Computed values

triclinic Fe<sub>3</sub>Na<sub>5</sub>As<sub>2</sub>O<sub>10</sub> (P1) | r2SCAN+U | magnetic moment: 0.0 μB per atom
cubic ordered Cd<sub>0.75</sub>Zn<sub>0.25</sub>S (P-43m), carriers: holes | a model fitted to full electron-phonon transport (PBEsol, on bands fitted to HSE06's, with spin-orbit coupling) | p-type PF_max (averaged over directions, model fitted to full electron-phonon matrix elements): 11 μW/(cm K²)
antiperovskite AlLa<sub>3</sub>N (Pm-3m) | r2SCAN+rVV10 | bulk elastic modulus: 71 GPa
hexagonal YLuO<sub>3</sub> (P6<sub>3</sub>/mmc) | r²SCAN | magnetic moment: 0.0 μB per atom
Ba2AgGa7 (P-4m2) | r²SCAN | magnetic moment: 0.0 μB per atom
hexagonal K<sub>3</sub>Se<sub>2</sub>S (P-62m) | Boltzmann equation in r2SCAN | ⟨Γ/ω⟩ (phonon BTE, r2SCAN, 300 K): 5.93 %
orthorhombic CuLuO<sub>3</sub> (Pnma) | AMSET without the carriers' screening of phonons (r2SCAN's bands fitted to HSE06's, with spin-orbit coupling) | POP share of the total electron scattering rate at 900 K (pure crystal): 96 % | AMSET peak σS² along the most favourable axis divided by σS² along the least favourable axis at equal n-type doping and 900 K: 11.1 | n-type PF_max at 900 K (AMSET, best axis): 29.8 μW/(cm K²) | AMSET n-type conductivity at 900 K for n = 10¹⁹ cm⁻³: 4 S/cm | AMSET-calculated mobility at 900 K for an electron concentration of 10¹⁹ cm⁻³: 3 cm2/V·s
rhombohedral Zn<sub>2</sub>SrLi<sub>2</sub>Si<sub>2</sub> (R-3m) | GGA-PBEsol | atomic volume: 18 Å3/atom
scheelite-type calcium molybdate | HSE | lattice thermal conductivity κ<sub>a</sub> at room temperature (Boltzmann transport, HSE06 hybrid functional): 3.01 W m-1 K-1 | lattice contribution to the thermal conductivity along b at room temperature (Boltzmann transport, HSE06 hybrid functional): 3.01 W m-1 K-1 | HSE06 lattice thermal conductivity κ<sub>lat</sub> in the c direction at room temperature from the phonon Boltzmann equation: 2.68 W m-1 K-1 | phonon mean free path at 50% cumulative lattice thermal conductivity at room temperature (BTE, HSE06): 9.3 nm | directionally averaged lattice thermal conductivity κ<sub>L</sub> of the isotopically pure crystal at room temperature from the HSE06 phonon BTE: 2.94 W m-1 K-1 | fraction of the scattering of heat-carrying phonons arising from four-phonon (4ph) processes in an HSE06 Boltzmann transport calculation at room temperature: 7.5 %; vs experiment: thermal conductivity 3.95 W/(m K) (in the basal plane, 295 K, quoted from Flournoy and Brixner 1965), thermal conductivity 3.8 W/(m K) (tetragonal, along c, 300 K)
Ba2SmBiO6 (C2/m) | a learned potential, harmonic, on a structure that the potential relaxed and DFT didn't | frequency of the softest zone-centre optic mode with a machine-learning interatomic potential (negative when imaginary): 52 cm⁻¹ | MLIP highest zone-center phonon frequency without the non-analytical correction: 690 cm⁻¹ | lowest phonon frequency at cell-doubling wavevectors from a machine-learning potential (negative if imaginary): -13 cm⁻¹ | maximum phonon frequency (machine-learning potential): 691 cm⁻¹
L21 SnNiRh<sub>2</sub>, (110) surface plane | r²SCAN | surface energy: 1.6 J m-2
monoclinic Ge<sub>5</sub>Te<sub>6</sub> (C2/m), (20-1) surface plane | r2SCAN+D4 | surface energy: 0.3 J m-2
monoclinic ZrLu<sub>2</sub>O<sub>5</sub> (C2/m) | HSE | calculated band-gap energy: 5.2 eV
tetragonal Be<sub>8</sub>Co (I4/mmm) | r²SCAN | formation energy: -0.1 eV per atom
SrZrTeO6 (P312) | r²SCAN | magnetic moment: 0.0 μB per atom
rhombohedral Ag<sub>3</sub>Cs<sub>3</sub>As<sub>2</sub> (R-3m) | a thermal average over PBEsol's bands (fitted to HSE06's, with spin-orbit coupling) | hole conductivity effective mass (HSE06 bands): 1.259 mₑ
tetragonal Pd<sub>3</sub>Mg<sub>2</sub>Sc<sub>3</sub> (P4/mmm), (001) surface plane | r²SCAN | surface energy: 1.0 J m-2
chalcopyrite zinc tin phosphide (I-42d) | AMSET without the carriers' screening of phonons (r2SCAN's bands fitted to HSE06's, with spin-orbit coupling) | n-type Seebeck coefficient S (10¹⁹ cm⁻³, 900 K, AMSET): -489 μV/K | electron POP scattering rate at 900 K (undoped crystal): 49.9 per ps | POP share of the total electron scattering rate at 900 K (pure crystal): 80 % | AMSET n-type conductivity at 900 K for n = 10¹⁹ cm⁻³: 86 S/cm
CoPt3 (Pm-3m) | r2SCAN+DMFT at 600 K with a fixed double counting (remark: with mostly assumed scattering) | electronic contribution to the thermal conductivity of the paramagnetic phase at 600 K (DMFT): 50.9 W m-1 K-1
monoclinic RuNiCaB<sub>2</sub> (C2/c) | r2SCAN, for the best-conducting or the mean polarisation (remark: above a zero of ε1 at 0.87 eV that is too damped to count) | first plasmon energy E<sub>p</sub> (best-conducting or mean polarisation): 14.55 eV
α-hafnium, (10-13) surface plane | r²SCAN | surface energy: 2.1 J m-2
trigonal Hf<sub>2</sub>O (P-31m) | r²SCAN | atomic volume: 15 Å3/atom
orthorhombic GaNd<sub>3</sub>O<sub>6</sub> (Cmc2<sub>1</sub>) | HSE | formation energy: -3.1 eV per atom
orthorhombic GaBiO<sub>3</sub> (Pcca) | BSE on r2SCAN | oxygen K-edge XANES linear dichroic signal: 1.64 Mb | BSE depth of the lowest-energy O K-edge XAS peak below the CBM: -0.8 eV